Calculated properties

a Br3FeTl(001) slab (space group Pnma, No. 62) (7.5 Å slab) was studied in HSE06 hybrid DFT, where its calculated E_gap equals 3.62 eV.
a zinc metasilicate(11-20) slab (space group R3m, No. 160) (7.8 Å slab) was studied in optPBE-vdW, where its calculated E_gap equals 2.84 eV.
a Mg2TiZr2(110) slab (space group I4/mmm, No. 139) (4.3 Å slab) was studied in HSE06 hybrid DFT, where its calculated E_gap equals 0.00 eV.
Co4FeNi8 (space group C2/m, No. 12) was studied in HISS, where its calculated E_gap equals 0.00 eV.
Within HSE12, an Al2PdZr2(100) slab (space group P4/mbm, No. 127) (16.2 Å slab) is found to have a calculated E_gap of 0.00 eV.
Experiment gives bulk Mg3V2O8 (Cmce) an optical gap of 3.85 eV (fundamental absorption boundary, optical absorption). Within HSEsol, a magnesium orthovanadate(0001) slab (space group R-3m, No. 166) (13.7 Å slab) is found to have a calculated E_gap of 2.82 eV.
In experiments on bulk La2ZnTiO6 (P21/c), the band gap is 3.9 eV (powder, diffuse reflectance). Within HSE06 hybrid DFT, a lanthanum zinc titanate(010) slab (space group P21/c, No. 14) (5.6 Å slab) is found to have a calculated E_gap of 4.48 eV.
Within HSEsol, a GdLiO2(001) slab (space group Pnma, No. 62) (7.9 Å slab) is found to have a calculated E_gap of 3.20 eV.
A two-dimensional (2D) nanosheet of Al3GaN3Sb (space group P3m1, No. 156) (1L) was studied in GGA-PBEsol, where its calculated E_gap equals 0.00 eV.
Within SOGGA11, F6MnSr (space group R-3m, No. 166) is found to have a calculated E_gap of 2.03 eV.
Within HSE06 hybrid DFT, a dibarium silicide(010) slab (space group Pnma, No. 62) (10.5 Å slab) is found to have a calculated E_gap of 0.36 eV.
Ag2Al3Cu7 (space group Imm2, No. 44) was studied in HSE06 hybrid DFT, where its calculated E_gap equals 0.00 eV.
Within GGA-PBEsol, the (100) surface of V5Ru2Fe (space group I4/mmm) (10.3 Å film) is found to have a calculated E_gap of 0.00 eV.
The (11-20) surface of ZrHgS2 (space group R-3m) (5.4 Å film) was studied in SG4, where its calculated E_gap equals 0.49 eV.
Within HSE06 hybrid DFT, a Pb2SrTe3(11-20) slab (space group P-3m1, No. 164) (11.5 Å slab) is found to have a calculated E_gap of 1.37 eV.
a CuRu(11-20) slab (space group P-6m2, No. 187) (7.8 Å slab) was studied in r2SCAN+rVV10, where its calculated E_gap equals 0.00 eV.